Computed values

At the HSEsol level, In20Bi11SbSe48 (space group F222, orthorhombic) shows a volume of 27.7 Å³ per atom.
According to DFT-r2SCAN, TiHg7Cs8H8F48 (space group Cm, monoclinic) has a volume of 16.3 Å³ per atom.
According to r2SCAN+rVV10, YTlTe2 (space group R-3m, rhombohedral) has a volume of 34.3 Å³ per atom.
According to r2SCAN+rVV10, Pb27Sn8ReTe36 (space group Amm2) has a volume of 33.4 Å³ per atom.
At the r2SCAN+U+rVV10 level, Mo2TaO6 (space group P4_2nm, tetragonal) shows a volume of 11.8 Å³ per atom.
At the DFT-r2SCAN level, CaMg4Zn2 (space group Cmmm) shows a volume of 22.4 Å³ per atom.
At the DFT-r2SCAN level, AlRh4Ge3 (space group R3, rhombohedral) shows a volume of 14.1 Å³ per atom.
According to DFT-r2SCAN, SrWN3 (space group P1) has a volume of 14.4 Å³ per atom.
At the DFT-HSE06 level, Mg3TeSe2 (space group Cc, monoclinic) shows a volume of 28.6 Å³ per atom.
At the DFT-r2SCAN level, InMg7Bi16O48 (space group Fmmm, orthorhombic) shows a volume of 12.9 Å³ per atom.
At the DFT-r2SCAN level, Al5C3N (space group P6_3/mmc, hexagonal) shows a volume of 11.1 Å³ per atom. In experiments on Al5C3N (P63mc), the volume is 11.22 Å³/atom (diffraction).
According to r2SCAN+U, Ba3FeSbO7 (space group Cmcm) has a volume of 14.8 Å³ per atom.
According to DFT-r2SCAN, NiLa2P (space group P2_1/m, monoclinic) has a volume of 23.7 Å³ per atom.
At the r2SCAN+rVV10 level, BeHgSe2 (space group Pna2_1, orthorhombic) shows a volume of 22.1 Å³ per atom.
At the DFT-r2SCAN level, TiAl2 (space group Cmmm) shows a volume of 15.7 Å³ per atom. Experimentally, it has a volume of 16.09 Å³/atom (diffraction).
According to DFT-r2SCAN, Lu2Ge2O7 (space group C2/m, monoclinic) has a volume of 13.6 Å³ per atom. Measurements on Lu2Ge2O7 (P41212) find a volume of 12.57 Å³/atom (diffraction).